First-principles data

Formula  Symmetry  Method  Average volume per atom [Å3/atom]  measured
LiAgSnAs2  P-4m2  PBE+D3  23.0  -
Sc3Y2N5  I4/mmm  PET-MAD-S 1.6 (machine-learned potential)  12.8  -
rhombohedral Bi  R-3m, No. 166  DFT-PBEsol  34.3  volume 34.99 Å³/atom (4 K, diffraction)
tetragonal Ga2AlBP4  P-42m, No. 111  DFT-PBEsol  17.8  -